Benchmark for CaCu5-type SrCu5 (P6/mmm)

Lattice constant a: calculated: DFT (PBEsol) 5.182 Å; r2SCAN meta-GGA 5.244 Å | experiment: 5.261 Å (diffraction)
Volume: calculated: PET-OMat-S (machine-learned potential) 16.08 Å³/atom; PET-OMAD-S (machine-learned potential) 15.3 Å³/atom; DFT-LDA 14.8 Å³/atom; r2SCAN meta-GGA 15.67 Å³/atom; optB86b-vdW 15.81 Å³/atom; DFT (PBE) 16.36 Å³/atom; RPBE 17.15 Å³/atom; AM05 15.35 Å³/atom; DFT (PBEsol) 15.32 Å³/atom | experiment: 16.21 Å³/atom (diffraction)
Lattice constant c: calculated: DFT (PBEsol) 3.957 Å; r2SCAN meta-GGA 3.968 Å | experiment: 4.058 Å (diffraction)